formula, space group, system, method, remark, result, experiment
Ge2Bi2Te5, Cm, -, DFT (LDA), -, atomic volume 30.7 A^3/atom, -
cubic Si3N4, -, "Bi atom occupying a Si lattice site (Bi_Si) (6-fold site), 1 of 12 replaced", RPBE+D3, doubtful: it includes the strain energy of another functional's geometry, substitutional energy 9.30 eV, -
In3AlGa2N6, "C2/m, no. 12", -, DFT-PBE, -, mean nearest-neighbour (NN) distance of aluminum for a coordination number of 6 2.122 Å; mean nearest-neighbour (NN) distance of gallium for a coordination number of 6 2.172 Å, -
hexagonal close-packed Rh, -, -, MEAM (force field), -, atomic volume 13.7 A^3/atom, Rh (Fm-3m): volume 13.75 Å³/atom (diffraction)
ordered Ba0.5Ca0.5F2, "R-3m, no. 166", "(11-20) surface plane, 6.3-Å-thick slab", HSE06@PBE, -, electron affinity χ 0.81 eV, -
IrFe2Ni, P4/mmm, -, DFT-r2SCAN, "doubtful: the average over energy may be far from the value at the Fermi level itself, and can even change the other way", electronic density of states near the Fermi level (within about 0.4 eV) 0.746 states/eV per atom; spin polarization around the Fermi energy -63.37 %, -
In3As2Sb, "P3m1, no. 156", -, DFT-PBEsol, -, unit cell dimension a 4.410 Å; unit-cell edge length c 10.81 Å, -
Pb3SSeTe, "P3m1, no. 156", "(11-20) surface plane, 8.6-Å-thick slab", HSE06@PBE, -, theoretical E_gap 1.54 eV, -
rock-salt SrS, Fm-3m, "(001) surface, 8.9 Å film", HSEsol, -, theoretical smallest valence-to-conduction band gap at the same k-point 3.354 eV, "bulk SrS (NaCl type, Fm-3m): smallest direct gap 4.83 eV (single crystal, 2 K, direct gap at X point)"
ordered MoS1.5Se0.5, "P3m1, no. 156", "P atom occupying a S lattice site (P_S) (site 1 of 3), 1 of 12 replaced", PBE+D3(BJ), -, substitutional energy 1.63 eV, -
AgNO2, Imm2, "C substituting for N, 1 in 8", DFT (LDA), "doubtful: the moment doesn't fit the electron count, so bands are partly filled on this k-mesh", theoretical width of the largest electronic gap close to E_F 0.371 eV; theoretical energy gap between occupied and unoccupied states 0.000 eV, -
RuNi2AgAl4, "P4/mmm, no. 123", -, DFT (LDA), -, electronic density of states near the Fermi level (within about 0.4 eV) 0.440 states/eV per atom, -